Computed values

Mn4C5 (I4/m) by SCAN -> average DOS within approximately ±0.2 eV of the Fermi level 0.373 states/eV per atom, spin polarization around the Fermi energy 37.44 %, largest atomic spin magnetic moment 2.467 μB
monoclinic AuGeAs2 (C2/m, No. 12) by DFT-PBEsol -> average DOS within approximately ±0.2 eV of the Fermi level 0.333 states/eV per atom, average Fermi velocity 9.021 10⁵ m/s, modulus of rigidity (Hill average) 35.54 GPa, aggregate Young's modulus Y (VRH) 92.85 GPa, ν_VRH 0.306, speed of sound (longitudinal, polycrystalline) 3.780 km s⁻¹
tetragonal Mg2La2Sb2N (I4/mmm, No. 139) by DFT-PBEsol -> average DOS within approximately ±0.2 eV of the Fermi level 0.355 states/eV per atom, modulus of rigidity (Hill average) 39.64 GPa, aggregate Young's modulus Y (VRH) 98.96 GPa, elastic modulus C11 113.7 GPa, elastic modulus C12 60.21 GPa, elastic modulus C13 24.71 GPa
Co3NiFe4 (Im-3m) by DFT-PBEsol -> average DOS within approximately ±0.2 eV of the Fermi level 1.091 states/eV per atom, spin polarization around the Fermi energy -71.59 %, modulus of rigidity (Hill average) 63.49 GPa, aggregate Young's modulus Y (VRH) 173.2 GPa, elastic modulus C11 235.1 GPa, elastic modulus C12 200.1 GPa
rhombohedral tantalum indium carbide (Ta2InC) (R3m, No. 160) by mBEEF -> average DOS within approximately ±0.2 eV of the Fermi level 0.375 states/eV per atom, average Fermi velocity 5.156 10⁵ m/s
YScSe2 (R-3m) by DFT-HSE06 -> average DOS within approximately ±0.2 eV of the Fermi level 0.462 states/eV per atom, average Fermi velocity 7.279 10⁵ m/s
cubic Pd-Cd compound Pd7Cd (Fm-3m, No. 225), uniaxial strain ε = -1.2% along [110] by HISS -> average DOS within approximately ±0.2 eV of the Fermi level 0.999 states/eV per atom, strain energy 0.544 meV per atom, stress along the uniaxial loading direction (positive for tension) -0.503 GPa
La2Ru3Pt (R-3m) by WC -> average DOS within approximately ±0.2 eV of the Fermi level 0.737 states/eV per atom
TaCu3 (P4/mmm) by DFT-PBEsol -> average DOS within approximately ±0.2 eV of the Fermi level 0.581 states/eV per atom, average Fermi velocity 5.183 10⁵ m/s, intraband plasma frequency ωp (isotropic average) 6.207 eV, intraband plasma energy for polarisation parallel to the basal plane 6.922 eV, Drude plasma frequency for light polarized along c 4.446 eV, direction-averaged resistivity scaling figure of merit (ρ0λ) 7.771 10⁻¹⁶ Ω m²
tetragonal La-Lu-Zn compound LaLu2Zn (P4mm, No. 99), constrained to the LaSc2Zn lattice by N12 -> average DOS within approximately ±0.2 eV of the Fermi level 1.000 states/eV per atom, average Fermi velocity 2.986 10⁵ m/s
α-Pt2Si, ε = +2% along [001], all other strain components zero by DFT-r2SCAN -> average DOS within approximately ±0.2 eV of the Fermi level 0.232 states/eV per atom, average Fermi velocity 11.47 10⁵ m/s, intraband plasma frequency ωp (isotropic average) 7.383 eV, intraband plasma energy for polarisation parallel to the basal plane 6.206 eV, Drude plasma frequency for light polarized along c 9.301 eV, direction-averaged resistivity scaling figure of merit (ρ0λ) 11.11 10⁻¹⁶ Ω m²
monoclinic Ca-Au-Zn compound Ca2AuZn3 (Cm, No. 8) by DFT-HSE06 -> average DOS within approximately ±0.2 eV of the Fermi level 0.461 states/eV per atom
tetragonal lanthanum nickel copper silicide (LaNiCuSi2) (I-4m2, No. 119) by WC -> average DOS within approximately ±0.2 eV of the Fermi level 0.447 states/eV per atom
tetragonal Co-Ni compound CoNi5 (P4/mmm, No. 123), uniaxial strain ε = +1.6% along [110] by r2SCAN+SOC -> average DOS within approximately ±0.2 eV of the Fermi level 1.107 states/eV per atom, largest atomic spin magnetic moment 1.945 μB, maximum magnitude of the site-projected orbital moment 0.071 μB
hexagonal hafnium gold gallium nitride (Hf4AuGaN2) (P-6m2, No. 187) by r2SCAN+SOC -> average DOS within approximately ±0.2 eV of the Fermi level 0.316 states/eV per atom
tetragonal Au-In-Sn compound AuInSn2 (P4/mmm, No. 123) by rSCAN (remark: doubtful) -> average DOS within approximately ±0.2 eV of the Fermi level 0.428 states/eV per atom, average Fermi velocity 8.472 10⁵ m/s
TiWO5 (Amm2) by DFT-r2SCAN -> average DOS within approximately ±0.2 eV of the Fermi level 0.080 states/eV per atom
tetragonal Sn4CdS3Se2 (I4mm, No. 107), constrained to the Pb4CdS3Se2 lattice by optB88-vdW -> average DOS within approximately ±0.2 eV of the Fermi level 0.028 states/eV per atom
MoNbCN (P21/m), on the lattice of TiNbCN by DFT (LDA) -> average DOS within approximately ±0.2 eV of the Fermi level 0.432 states/eV per atom
tetragonal Ti-In compound Ti3In (P4/mmm, No. 123) by DFT-HSE06 -> average DOS within approximately ±0.2 eV of the Fermi level 0.688 states/eV per atom, average Fermi velocity 3.919 10⁵ m/s
tetragonal barium manganese antimonide (BaMn2Sb2) (I4/mmm, No. 139) by DFT-r2SCAN (remark: not the ground state; doubtful: it relaxed to a cell whose proportions differ from the given one's by over 8%) -> average DOS within approximately ±0.2 eV of the Fermi level 0.565 states/eV per atom, spin polarization around the Fermi energy -41.55 %, largest atomic spin magnetic moment 4.422 μB [experiment: ordered moment 3.83 μB (tetragonal ThCr2Si2-type, single crystal, for Mn, 6 K, single-crystal neutron diffraction)]
rhombohedral nickel indium selenide (Ni3In2Se2) (R-3m, No. 166), -2.25% biaxial strain parallel to (11-20) by DFT-HSE06 -> average DOS within approximately ±0.2 eV of the Fermi level 0.255 states/eV per atom, strain energy 8.128 meV per atom, mean biaxial stress (tension positive) -3.397 GPa
hexagonal Mg-Li compound MgLi5 (P-62m, No. 189) by DFT-HSE06 -> average DOS within approximately ±0.2 eV of the Fermi level 0.395 states/eV per atom
tetragonal Ni5SiP (P4/mmm, No. 123) by r2SCAN+rVV10 -> average DOS within approximately ±0.2 eV of the Fermi level 0.544 states/eV per atom
B1 InAs by GAM -> average DOS within approximately ±0.2 eV of the Fermi level 0.706 states/eV per atom, average Fermi velocity 6.964 10⁵ m/s, intraband plasma frequency ωp (isotropic average) 6.450 eV, direction-averaged resistivity scaling figure of merit (ρ0λ) 9.718 10⁻¹⁶ Ω m²
Ru2Si (P-62m) by revTPSS -> average DOS within approximately ±0.2 eV of the Fermi level 0.725 states/eV per atom
hexagonal magnesium vanadium aluminum carbide (MgV4AlC2) (P-6m2, No. 187) by DFT-r2SCAN -> average DOS within approximately ±0.2 eV of the Fermi level 0.596 states/eV per atom
Pb4CGe3 (P-4m2), +3% biaxial strain in the (001) plane by HSEsol -> average DOS within approximately ±0.2 eV of the Fermi level 0.230 states/eV per atom, strain energy 11.40 meV per atom, mean biaxial stress (tension positive) 2.045 GPa
LaMnFeGe2 (I-4m2), on the lattice of LaMnFeSi2 by HSE03 -> average DOS within approximately ±0.2 eV of the Fermi level 0.324 states/eV per atom, spin polarization around the Fermi energy -43.04 %, largest atomic spin magnetic moment 4.056 μB
MoRhNi (P63/mmc) by DFT-PBEsol -> average DOS within approximately ±0.2 eV of the Fermi level 1.626 states/eV per atom, spin polarization around the Fermi energy 10.71 %, modulus of rigidity (Hill average) 43.49 GPa, aggregate Young's modulus Y (VRH) 123.8 GPa, elastic modulus C11 357.4 GPa, elastic modulus C12 316.3 GPa
tetragonal Nb-Au compound Nb7Au (P4/mmm, No. 123), under an applied pressure of 16 GPa by DFT-PBEsol -> average DOS within approximately ±0.2 eV of the Fermi level 0.825 states/eV per atom
TaPt2 (Immm), +3.6% shear strain between [100] and [010] by TM -> average DOS within approximately ±0.2 eV of the Fermi level 0.513 states/eV per atom, average Fermi velocity 6.144 10⁵ m/s, strain energy 10.69 meV per atom, stress in shear 6.098 GPa